Simulation summary

PBEsol gives rhombohedral CuAsS$_2$ (space group R3m, no. 160) a volume of 19.9 Å³ per atom.
HSE06 predicts that monoclinic PbZrSi$_2$O$_7$ (space group C2, no. 5) has a calculated lowest direct bandgap of 4.966 eV.
MACE-MPA-0 (machine-learned potential) gives tetragonal Ir$_3$Co$_4$Rh (space group P4mm, no. 99) a volume of 12.8 Å³ per atom.
r2SCAN+SOC gives orthorhombic Zr$_2$AgAuZn$_4$ (space group Amm2, no. 38) a calculated energy gap of 0.00 eV.
PBEsol+DMFT predicts that tetragonal CoNi$_4$ (space group I4/mmm, no. 139) (lattice parameters set to RhNi$_4$ values) has a maximum long-time d-shell magnetic moment in the paramagnetic phase of 1.344 Bohr magnetons, a largest instantaneous d-shell moment m$_{inst}$ of 1.791 Bohr magnetons and a quasi-particle mass in units of the bare band mass of 2.753.
PET-OMat-S (machine-learned potential) gives tetragonal Fe$_2$ZrSn$_2$ (space group I4/mmm, no. 139) a bulk modulus of 106 GPa.
HSE06 predicts that UCuC2 (space group P4/nmm) has a calculated energy gap of 0.00 eV.
r²SCAN gives rhombohedral BaBi$_2$In$_2$O$_7$ (space group R32, no. 155) a volume of 21.0 Å³ per atom.
PET-OMAD-S (machine-learned potential) predicts that tetragonal Zr$_3$Sb$_4$ (space group I4/mmm, no. 139) has a bulk modulus of 84 GPa.
HSE06 gives AlGa3Sn4S4 (space group Pm) (at 1.5 GPa) (remark: doubtful: the cells may differ in a second way, such as a distortion that only some of them made, so their differences needn't come from the stated change) a N(E) within ~0.4 eV of E$_F$ of 0.257 states/eV per atom.
PET-OMAD-S (machine-learned potential) predicts that tetragonal ordered ScIn$_{0.8}$Ga$_{0.2}$ (space group P4/mmm, no. 123) has a G$_H$ of 37.87 GPa, an isotropic Young's modulus in the Voigt–Reuss–Hill (VRH) scheme of 96.48 GPa, an elastic modulus C$_{11}$ of 110.8 GPa, an elastic modulus C$_{12}$ of 36.74 GPa, an elastic modulus C$_{13}$ of 62.54 GPa and an elastic modulus C$_{33}$ of 96.64 GPa.
r²SCAN gives rhombohedral Mg$_2$AlBiO$_6$ (space group R3, no. 146) (under biaxial strain of +1.6% in the (0001) plane) a volume of 10.8 Å³ per atom.
TM predicts that tetragonal CuVAl (space group I4mm, no. 107) has a calculated energy gap of 0.00 eV.
MACE-MPA-0 (machine-learned potential) predicts that tetragonal PrScOS$_2$ (space group P4/nmm, no. 129) has an elastic modulus C$_{44}$ of 31.75 GPa, a Poisson's ratio (Voigt–Reuss–Hill average) of 0.274, an aggregate compressional wave velocity V$_P$ of 5.432 km s⁻¹, a transverse wave speed c$_T$ in a polycrystalline solid of 3.031 km s⁻¹ and a Debye characteristic temperature from elastic data of 369.3 K.
optB88-vdW gives monoclinic PtS$_2$F$_2$ (space group C2/m, no. 12) (P = 3 GPa) a N(E) within ~0.2 eV of E$_F$ of 0.466 states/eV per atom.
LDA predicts that ZrTiSe4 (space group P2/m) (-3% uniaxial strain along [010]) has a volume of 21.2 Å³ per atom. Experiment gives unstrained ZrTiSe4 (P2/m) a volume of 23.13 Å³/atom (diffraction).